Zn2STe [P-4m2], +1.6% [001] uniaxial strain, lateral dimensions fixed
functional: GLLB-SC
theoretical smallest direct gap: 1.727 eV

Rb2Li2SnO4 [C2/m]
functional: PBEsol+D3(BJ)
theoretical smallest direct gap: 2.906 eV

wurtzite aluminium nitride [P63mc], under biaxial strain of -0.8% in the (11-20) plane
functional: r2SCAN meta-GGA
theoretical smallest direct gap: 4.999 eV
experiment: unstrained AlN (2H, P63mc): band gap 6.2 eV (300 K)

ZrAs2O6F2 [P-3m1], at a pressure of 8 GPa
functional: r²SCAN+rVV10
theoretical smallest direct gap: 4.370 eV

Hg3Zn3Se4Te2 [Cm], at a pressure of 0.5 GPa
functional: HSE06 hybrid DFT
theoretical smallest direct gap: 0.798 eV

RbInGeBr6 [P312]
functional: r2SCAN meta-GGA
theoretical smallest direct gap: 2.775 eV

Si2GeSn [P3m1]
functional: MGGAC
theoretical smallest direct gap: 0.550 eV

copper aluminium ditelluride (CuAlTe2) [Pm], at a pressure of 0.5 GPa
functional: LDA (VWN)
theoretical smallest direct gap: 0.721 eV
experiment: CuAlTe2 (I-42d) at ambient pressure: band gap 2.18 eV (single crystal, 80 K, absorption edge from transmission and reflection)

Ca2OTe [P4/nmm]
functional: CAM-B3LYP
theoretical smallest direct gap: 5.627 eV

magnesium dicarbide (MgC2) [P42/mnm], under biaxial strain of -0.8% in the (110) plane
functional: sX-LDA
theoretical smallest direct gap: 3.473 eV

MgTl2SiTe4 [I-42m], +3% [100] uniaxial strain, lateral dimensions fixed
functional: GLLB-SC
theoretical smallest direct gap: 1.727 eV

InAlS2 [C2/c]
functional: HSE12
theoretical smallest direct gap: 1.263 eV

MgHg2Zn3Te6 [P3m1], -2.4% [0001] uniaxial strain
functional: HSE06 hybrid DFT
theoretical smallest direct gap: 1.224 eV
energy relative to the unstrained cell: 4.022 meV/atom
uniaxial stress, positive in tension: -1.669 GPa

La2Zr2O5S2 [I4/mmm], at a pressure of 6 GPa
functional: r²SCANh+SOC
theoretical smallest direct gap: 3.125 eV

SnHg2ZnTe4 [R3m]
functional: rev-vdW-DF2
theoretical smallest direct gap: 0.255 eV

aluminium monosulfide (AlS) [P63/mmc], at a pressure of 1.5 GPa
functional: HSE06+D3
theoretical smallest direct gap: 3.163 eV

SrZn2N2 [P-3m1]
functional: HSE06@PBE
theoretical smallest direct gap: 1.786 eV
experiment: band gap 1.6 eV (powder)

Mg2SiO4 [P-3m1], +1.5% biaxial strain in the (0001) plane, other dimensions held
functional: DSH
theoretical smallest direct gap: 8.599 eV
experiment: unstrained Mg2SiO4 (forsterite, Pnma): band gap 8.8 eV

GaAl4P5 [I-4]
functional: HSE06 hybrid DFT
theoretical smallest direct gap: 2.805 eV

BaTiPb2O6 [P4mm]
functional: mBEEF
theoretical smallest direct gap: 1.179 eV

LuBiO4 [C2/c]
functional: DFT-LDA
theoretical smallest direct gap: 0.800 eV

In5P2As3 [Cm], at a pressure of 6 GPa
functional: TASK
theoretical smallest direct gap: 1.495 eV
experiment: In5P2As3 (alloy, F-43m): band gap 0.79 eV (film, 77 K, photoluminescence)

beryllium selenide (BeSe) [P4/nmm], -1% [100] uniaxial strain
functional: HSE06+D3
theoretical smallest direct gap: 3.536 eV
energy relative to the unstrained cell: 0.840 meV/atom
uniaxial stress, positive in tension: -1.349 GPa
experiment: unstrained BeSe (zincblende, F-43m): smallest direct gap 5.5 eV (direct gap at zone centre)

BeZn3Te4 [R3m], +6.75% [1-100]/[0001] shear strain
functional: DFT-LDA
theoretical smallest direct gap: 1.233 eV